## Ag2CuSn [Pmm2], +1% uniaxial strain along [001]
DFT (LDA) results
volume: 16.5 Å^3/atom

## Na2ClF [P4/mmm, no. 123]
r2SCAN+rVV10 results
volume: 17.3 Å^3/atom

## WTi3O8 [C222], +3% biaxial strain in the (010) plane
SevenNet-l3i5 (machine-learned potential) results
volume: 12.6 Å^3/atom

## ordered W0.75Mo0.25O3 [P4/mmm, no. 123]
PET-OMat-S (machine-learned potential) results
volume: 14.2 Å^3/atom

## B2 cesium bromide
DFT (r2SCAN) results
volume: 40.5 Å^3/atom

## Zn2HfSnO6 [R3], at 8 GPa
MACE-MPA-0+D3(BJ) (machine-learned potential) results
volume: 11.1 Å^3/atom

## B2 MgAu [Pm-3m]
DFT-PBE results
volume: 18.0 Å^3/atom
observed: volume 17.31 Å³/atom (diffraction)

## BiNbBr8 [C2/m, no. 12], -0.75% biaxial strain in the (001) plane
DFT (LDA) results
volume: 27.8 Å^3/atom

## ordered Ge0.5Si0.5O2 [P63mc, no. 186]
SevenNet-l3i5 (machine-learned potential) results
volume: 19.1 Å^3/atom

## PdNi6Cu2Sn3 [P-3m1, no. 164], at 1.5 GPa
DFT-PBEsol results
volume: 13.0 Å^3/atom

## CoCuSn2 [P-3m1]
PET-OMat-S (machine-learned potential) results
volume: 18.1 Å^3/atom

## PbCd2F6 [I4/mmm], -1.5% biaxial strain in the (001) plane
DFT-PBEsol results
volume: 14.3 Å^3/atom

## K2NaGaP2 [Ibam, no. 72], +3% uniaxial strain along [010]
PBE+D4 results
volume: 25.6 Å^3/atom
observed: unstrained K2NaGaP2 (Ibam): volume 25.56 Å³/atom (diffraction)

## yellow indium(III) iodide
rev-vdW-DF2 results
volume: 43.5 Å^3/atom

## ReTcO6 [P4/mmm, no. 123]
DFT-PBEsol results
volume: 13.1 Å^3/atom

## TiNbN2 [P4/mmm, no. 123]
CHGNet 0.3.0 (machine-learned potential) results
volume: 10.3 Å^3/atom

## SrMg2 [Cmcm]
DFT-PBE results
volume: 32.1 Å^3/atom
observed: SrMg2 (P63/mmc): volume 31.40 Å³/atom (diffraction)

## Ba2ZrNbO6 [Fm-3m, no. 225]
MACE-MPA-0 (machine-learned potential) results
volume: 14.9 Å^3/atom

## ZrNbMo2N4 [P2/m, no. 10], +1.5% biaxial strain in the (001) plane
PET-OMat-S (machine-learned potential) results
volume: 11.1 Å^3/atom

## LiBr [P63/mmc], -2% biaxial strain in the (10-10) plane
PET-OMAD-S+D3(BJ) (machine-learned potential) results
volume: 18.1 Å^3/atom
observed: unstrained LiBr (Fm-3m): volume 20.81 Å³/atom (diffraction)

## LuCuSn [P63mc, no. 186], -0.8% biaxial strain in the (10-10) plane
vdW-DF-C09 results
volume: 19.7 Å^3/atom

## cobalt monosilicide [P63/mmc, no. 194]
MACE-MPA-0 (machine-learned potential) results
volume: 14.9 Å^3/atom

## silver [Fm-3m, no. 225], at 6 GPa
TPSS results
volume: 16.3 Å^3/atom
observed: Ag (Fm-3m) at ambient pressure: volume 17.06 Å³/atom (diffraction)

## CSi2O6 [C2, no. 5]
vdW-DF-C09 results
volume: 9.9 Å^3/atom